## NiIn2S4 [C2/m, No. 12]
PBEsol+DMFT results
largest lasting moment of a d shell in the paramagnet: 1.802 μB
largest instantaneous moment of a d shell: 1.868 μB

## NiIrCo2 [F222, No. 22]
mBEEF results
net magnetic moment: 1.35 μB/atom

## Ti2ZrNi4Sb4 [I-42m, No. 121], +1.5% shear strain between [100] and [001]
HSE06 results
mean distance to the nearest neighbour: 2.513 Å
shortest distance from Zr to its first shell of neighbours: 2.545 Å
longest distance from Zr to its first shell of neighbours: 2.562 Å

## CeScSi [I4/mmm, No. 139], -3% biaxial strain in the (001) plane, other dimensions held
r²SCAN+SOC results
density of states within about 0.2 eV of the Fermi level: 1.572 states/eV per atom
largest spin moment on one atom: 1.003 μB
largest orbital moment on one atom, in size: 0.178 μB
experiment: unstrained CeScSi (P-1): ordered moment = 1.51 μB (for Ce, 1.5 K, neutron powder diffraction)

## MgCdB4 [Pmmm, No. 47]
RPA@r²SCAN results
energy of mixing from MgB2 and CdB2 in the P6/mmm structure: 14.69 meV/atom

## Hg5S2Se2Te [R3m, No. 160]
r2SCAN results
volume: 29.2 Å³/atom

## Cu2PbGeCl6 [R-3, No. 148]
MACE-MPA-0 (machine-learned potential) results
formation energy: -0.85 eV/atom

## RaCd2As2 [P-3m1, No. 164]
r2SCAN results
remark: without LO-TO splitting
highest zone-center phonon frequency: 163 cm-1

## PtAgCu3 [R3m, No. 160]
MACE-MPA-0 (machine-learned potential) results
formation energy: 0.00 eV/atom

## Hf3NbRu2Zn2 [I4mm, No. 107]
PBEsol results
volume: 16.6 Å³/atom

## MgHgTe2 [Amm2, No. 38]
HSE06 results
highest zone-centre vibration of the computed cell: 261.9 cm⁻¹

## Ag4Cl3Br [Pm-3m, No. 221]
PET-MAD-S 1.6 (machine-learned potential) results
formation energy: -0.61 eV/atom

## BaPtZnGe2 [I-4m2, No. 119]
HSE06 results
calculated band gap: 0.00 eV

## ZrTi2S2Se4 [C2/m]
r²SCAN+rVV10 results
volume: 22.4 Å³/atom

## TiMoCN [P-6, No. 174], on the lattice of ZrMoCN
PBEsol results
phonon-limited resistivity at 300 K: 101.4 μΩ cm

## MgY2ZrN4 [I-42m]
r²SCAN+D3(BJ)-ATM results
remark: without LO-TO splitting
highest zone-center phonon frequency: 680 cm-1